Task: estimate the DFT (r2SCAN) result for Rb<sub>2</sub>KMg<sub>3</sub>H<sub>9</sub> in R-3m.
Answer: K<sub>0</sub> 27 GPa

Task: estimate the r²SCAN+rVV10 result for NaPr<sub>2</sub>RuO<sub>6</sub> in P2<sub>1</sub>/c.
Answer: D<sub>calc</sub> 6.45 g cm⁻³ and energy above the convex hull of competing phases -43 meV/atom

Q: What does DFT (r2SCAN) give for LiSc3Ga4 in I4/mmm?
A: The formation energy is -0.56 eV per atom.

Q: What does hybrid DFT (HSE06) give for K<sub>2</sub>NiO<sub>2</sub> in I4/mmm?
A: The calculated direct band gap is 4.12 eV, the D<sub>calc</sub> is 2.78 g cm⁻³ and the energy above the convex hull of competing phases is -66 meV/atom.

Q: What does AMSET (on r²SCAN's bands) give for Cd<sub>4</sub>BeTe<sub>5</sub> in Imm2 (light: lamp, lifetime: 1, gap: HSE06, bands: semilocal)?
A: The electron mobility μ<sub>n</sub> in the solar cell is 464.4 cm²/(V s) and the μ<sub>h</sub> in the photovoltaic cell is 73.2 cm²/(V s).

Q: What does PBEsol+DMFT at 600 K with a fixed double counting, paramagnetic give for Ti<sub>5</sub>Sn in Cmcm (double counting: fixed, bands: pbesol, kelvin: 600)?
A: The DMFT bandgap E<sub>g</sub> in the PM phase is 0.0 eV, the m*/m<sub>DFT</sub> from DMFT is 1.30, the DMFT Sommerfeld coefficient C<sub>el</sub>/T per formula unit is 22.4 mJ/(mol K²), the maximum persistent local magnetic moment along one axis in the paramagnetic state (DMFT) is 0.33 Bohr magnetons and the maximum root-mean-square z component of the instantaneous local moment in DMFT is 1.71 Bohr magnetons.

Task: estimate the r²SCAN+rVV10 result for Ca<sub>3</sub>SbN (110) in Pm-3m.
Answer: specific surface energy 1.14 J/m^2

Q: What does GW (G0W0 from r²SCAN) give for Ca<sub>2</sub>SnO<sub>4</sub> in Pbam?
A: The calculated E<sub>g</sub> is 5.18 eV.
Measurements on it find a band gap of 5.05 eV.

Task: estimate the DFT (r2SCAN) result for Sc<sub>4</sub>CoNi<sub>2</sub> in I4/mmm (remark: not an altermagnet).
Answer: current spin polarization P (maximized over direction) 0.00 %, max. AM spin splitting 0.00 eV and mean altermagnetic band splitting 0.000 eV

Q: What does r²SCAN+rVV10 give for the (150) surface of Pb5ZrTi4O15 in Cmm2?
A: The IP is 5.67 eV.

Q: What does HSE06 with spin-orbit coupling give for PdAuO<sub>2</sub> in C2/m?
A: The calculated E<sub>g</sub> is 0.46 eV.

Task: estimate the DFT (r2SCAN) result for chalcopyrite CdSiAs2 in I-42d.
Answer: net magnetization 0.00 μ_B/atom

Q: What does diffusion Monte Carlo on cohesion (with LDA's fixed nodes, against r²SCAN+rVV10) give for MgSb2Se4 in Cmc21?
A: The diffusion Monte Carlo correction to the cohesive energy is -0.20 eV per atom.

Q: What does hybrid DFT (HSE06) give for MoF<sub>3</sub> in R-3c?
A: The net magnetization is 0.00 μ_B/atom.

Q: What does DFT (r2SCAN) give for Sr<sub>3</sub>SnS<sub>4</sub> in Pmmm?
A: The formation energy is -1.93 eV per atom.

Task: estimate the DFT (r2SCAN) result for InGeO<sub>3</sub> in P-31m.
Answer: D<sub>calc</sub> 5.36 g cm⁻³, energy above the convex hull of competing phases 82 meV/atom and cohesion energy 4.63 eV per atom

Q: What does hybrid DFT (HSE06) give for KInSe<sub>2</sub> in I-42d?
A: The net magnetization is 0.00 μ_B/atom.

Task: estimate the diffusion Monte Carlo on cohesion (with LDA's fixed nodes, against r²SCAN) result for α-Si<sub>3</sub>N<sub>4</sub> in P31c.
Answer: diffusion Monte Carlo correction to the cohesive energy 0.08 eV per atom

Task: estimate the DFT (r2SCAN) result for YFe<sub>2</sub>Al in R-3m.
Answer: calculated E<sub>g</sub> 0.00 eV

Task: estimate the hybrid DFT (HSE06) result for α-LaB<sub>3</sub>O<sub>6</sub>.
Answer: calculated E<sub>g</sub> 7.34 eV

Task: estimate the DFT (r2SCAN) result for Li<sub>4</sub>RuH<sub>5</sub> in I4/m.
Answer: net magnetization 0.00 μ_B/atom

Task: estimate the DFT (r2SCAN) result for the (100) facet of ferrite (Fe).
Answer: specific surface energy 2.35 J/m^2
When Fe (Im-3m) is measured, the mean surface energy is 2 J/m² (rounded value).

Q: What does r²SCAN+U give for CaCu<sub>3</sub>Sn<sub>4</sub>O<sub>12</sub> in Im-3?
A: The atomic volume is 11.3 A^3/atom.

Task: estimate the DFT (r2SCAN) result for ordered CdGe<sub>0.5</sub>Si<sub>0.5</sub>P<sub>2</sub> in I-4.
Answer: formation energy -0.23 eV per atom

Task: estimate the r²SCAN+U result for FeTa<sub>2</sub>S<sub>6</sub> in P-31m.
Answer: net magnetization 0.00 μ_B/atom

Task: estimate the r²SCAN+U result for MgHg2Se3 in Imm2.
Answer: calculated E<sub>g</sub> 0.50 eV

Q: What does DFT (r2SCAN) give for Ca<sub>3</sub>Hf<sub>2</sub>O<sub>7</sub> in Ccce?
A: The net magnetization is 0.00 μ_B/atom.

Q: What does r²SCAN+rVV10 give for (NH<sub>4</sub>)<sub>2</sub>S<sub>5</sub> in P2<sub>1</sub>/c?
A: The atomic volume is 12.8 A^3/atom.
As measured, (NH4)2S5 (P21/c) has a volume of 13.35 Å³/atom (diffraction).

Q: What does DFT (r2SCAN) give for perovskite TlCrO<sub>3</sub> (010) (remark: may be polar)?
A: The specific surface energy is 1.00 J/m^2.

Task: estimate the DFT (r2SCAN) result for sillenite-type Bi<sub>12</sub>GeO<sub>20</sub>.
Answer: rigidity modulus 33 GPa and E 84 GPa
As measured, it has a shear modulus of 34.95 GPa (cubic, single crystal, 295 K, Hill average of single-crystal constants, adiabatic, resonance) and a Young's modulus of 82 GPa.

Task: estimate the DFT (r2SCAN) result for ZrNi<sub>4</sub>P<sub>2</sub> in P4<sub>2</sub>/mnm.
Answer: formation energy -0.85 eV per atom

Task: estimate the hybrid DFT (HSE06) result for Ba2TiS4 in Pnma.
Answer: calculated E<sub>g</sub> 2.95 eV